{"compound": "La2Zn5Sn3", "space_group": "P-4m2", "system": "on the lattice of La2Zn5Ga3", "method": "DFT-r2SCAN", "electronic density of states near the Fermi level (within about 0.2 eV) [states/eV per atom]": 0.276}
{"compound": "Na₃LiS₄", "space_group": "No. 38", "method": "DFT (LDA)", "computed smallest direct gap [eV]": 1.682}
{"compound": "TiMoS₂Se₂", "space_group": "No. 156", "method": "r2SCAN+D3(BJ)", "lattice parameter a [angstrom]": 3.313, "lattice constant c [angstrom]": 12.50, "density [g/cm³]": 5.115, "average nearest-neighbor distance [angstrom]": 2.456, "min. S–1NN distance [angstrom]": 2.400, "longest S–X distance (X = first-shell neighbor) [angstrom]": 2.425}
{"compound": "MgSnBi₂", "space_group": "No. 123", "method": "PET-OMat-S (machine-learned potential)", "shear modulus (VRH average) [GPa]": 9.89, "VRH Young's modulus [GPa]": 27.64, "elastic stiffness c11 [GPa]": 48.86, "elastic stiffness c12 [GPa]": 40.31, "elastic stiffness c13 [GPa]": 39.39, "elastic stiffness c33 [GPa]": 77.21}
{"compound": "CsK₂MnSe₄", "space_group": "No. 121", "system": "spins parallel", "method": "DFT-PBEsol", "highest spin magnetic moment among all atomic sites [μ_B]": 1.895}
{"compound": "Hf₂Ni₃Cu₃", "space_group": "No. 155", "method": "DFT-PBEsol", "mean atomic volume [Å³/atom]": 13.2}
{"compound": "Cd2LaPt", "space_group": "Cmcm", "method": "PET-OMat-S (machine-learned potential)", "mean atomic volume [Å³/atom]": 23.9}
{"compound": "CsZn4P3", "space_group": "R-3m", "method": "DFT-PBEsol", "ΔHf [eV atom⁻¹]": -0.28}
{"compound": "BaSrCa₂Sb₂O", "space_group": "No. 107", "method": "DFT-r2SCAN", "ΔHf [eV atom⁻¹]": -1.90}
{"compound": "BeHgSnSe4", "space_group": "I-4", "method": "DFT-r2SCAN", "directionally averaged hole effective mass (harmonic mean) [m_e]": 0.269, "shear modulus (VRH average) [GPa]": 19.70, "VRH Young's modulus [GPa]": 50.70, "elastic stiffness c11 [GPa]": 56.23, "elastic stiffness c12 [GPa]": 25.84}
{"compound": "AuNi₅", "space_group": "No. 12", "system": "at 16 GPa", "method": "DFT-PBEsol", "electronic density of states near the Fermi level (within about 0.2 eV) [states/eV per atom]": 1.559, "spin polarisation in the vicinity of the Fermi level [%]": -76.96, "highest spin magnetic moment among all atomic sites [μ_B]": 0.666}
{"compound": "Zr₂MnIr₂NiAl₂", "space_group": "No. 115", "method": "DFT-PBEsol", "mean atomic volume [Å³/atom]": 14.7}
{"compound": "C₉H₆AuClN₃PS₃", "space_group": "No. 2", "system": "at 4 GPa", "method": "M11-L", "remark": "doubtful", "me* [m_e]": 4.48}
{"compound": "SiO₂", "space_group": "No. 141", "system": "+1% uniaxial strain along [100], other dimensions held", "experiment": "unstrained SiO2 (P42/mnm): optical gap 8.75 eV (single crystal, 290 K, optical absorption threshold)", "method": "DFT-PBEsol", "computed smallest direct gap [eV]": 5.720}
{"compound": "InGaAl₄Bi₄P₂", "space_group": "No. 8", "method": "DFT-PBEsol", "reflectivity at 589 nm [%]": 42.65, "real part of the complex refractive index at 589 nm": 4.163, "extinction coefficient k at 589 nm": 1.543, "real part of the complex refractive index at 193 nm": 0.867, "extinction coefficient k at 193 nm": 2.154}
{"compound": "GdSBr", "space_group": "No. 129", "method": "DFT-HSE06", "highest spin magnetic moment among all atomic sites [μ_B]": 6.870}